- tetragonal NiGaZn2 (P4/mmm, No. 123): DFT-PBE lattice parameter a 2.740 Å, lattice parameter c 7.693 Å, density 7.449 g/cm3, mean nearest-neighbour distance 2.581 Å, shortest center-to-vertex distance in the Ni coordination polyhedron 2.529 Å, distance from nickel to the furthest atom in its first coordination sphere 2.740 Å
- hexagonal rubidium cadmium tribromide (P63mc, No. 186): DFT-r2SCAN lattice parameter a 7.619 Å, lattice parameter c 6.740 Å, density 4.289 g/cm3, mean nearest-neighbour distance 2.989 Å; vs measured: RbCdBr3 (NH4CdCl3 type, Pnma): density = 4.68 g/cm³
- monoclinic BaGdFe4O7 (P21, No. 4): PBE+U lattice parameter a 6.391 Å, length of lattice vector b 10.57 Å, lattice parameter c 6.548 Å, β (conventional cell) 119.0 deg
- Mo2S3Se (P3m1): PBE+D3(BJ) lattice parameter a 3.179 Å, lattice parameter c 12.23 Å, density 5.693 g/cm3, mean nearest-neighbour distance 2.421 Å, shortest center-to-vertex distance in the Mo coordination polyhedron 2.397 Å, distance from molybdenum to the furthest atom in its first coordination sphere 2.518 Å
- trigonal GaAlN2 (P3m1, No. 156), -1.2% biaxial strain in the (0001) plane: DFT-PBE lattice parameter a 3.134 Å, lattice parameter c 15.51 Å, density 4.710 g/cm3, mean nearest-neighbour distance 1.915 Å, shortest center-to-vertex distance in the Ga coordination polyhedron 1.934 Å, distance from gallium to the furthest atom in its first coordination sphere 1.982 Å
- triclinic Cs2RbCoF6 (P-1, No. 2): PBE+U lattice parameter a 6.553 Å, length of lattice vector b 6.594 Å, lattice parameter c 6.594 Å
- TaMo2CN2 (Cm), -1.6% biaxial strain in the (100) plane: DFT-PBEsol lattice parameter a 7.647 Å, length of lattice vector b 2.852 Å, lattice parameter c 5.647 Å, density 11.39 g/cm3, mean nearest-neighbour distance 2.141 Å, shortest center-to-vertex distance in the C coordination polyhedron 2.151 Å
- trigonal CsFeMo2O8 (P-3m1, No. 164): PBE+U lattice parameter a 5.768 Å, lattice parameter c 8.312 Å; vs measured: a = 5.605, c = 8.012 Å (single crystal, single-crystal X-ray diffraction)